Cr₃Si [Pm-3n] (-1.2% biaxial strain in the (001) plane) was studied in hybrid DFT (HSE06), where its computed band gap equals 0.00 eV. Measurements on unstrained Cr3Si (A15, Pm-3n) find a band gap of 0 eV (metallic, no gap). AlTa₂C MAX phase was studied in DFT-PBEsol (remark: without LO-TO splitting), where its highest zone-center phonon frequency equals 682 cm⁻¹. Within vdW-DF-cx, SnCuAu₂ [R3m] (-1% biaxial strain in the (10-10) plane) (remark: doubtful) is found to have an energy relative to the unstrained cell of 0.808 meV/atom. MnSiAl [P42/mmc] was studied in DFT-PBEsol, where its density equals 4.299 g/cm³, its mean distance to the nearest neighbour equals 2.404 Å, its lattice constant a equals 4.046 Å, its lattice constant c equals 5.191 Å and its mean distance from the Si site to its 6 nearest neighbours equals 2.467 Å. YTiNbIr2 [I-4m2] was studied in DFT-PBEsol, where its resistivity at 300 K equals 24.0 μΩ cm. PtBe₅ [F-43m] (-1.2% biaxial strain in the (001) plane) was studied in MS2, where its energy relative to the unstrained cell equals 3.933 meV/atom and its mean in-plane stress, positive in tension equals -5.704 GPa. Within PET-OMat-S+D3(BJ) (machine-learned potential), ceria (CeO₂) (-0.75% uniaxial strain along [001]) is found to have a volume of 13.3 Å³ per atom. When unstrained CeO2 (Fm-3m) is measured, the volume is 13.19 Å³/atom (295 K, diffraction). Within PET-OMat-S (machine-learned potential), GaNbTaB [Cm] is found to have a volume of 15.3 Å³ per atom.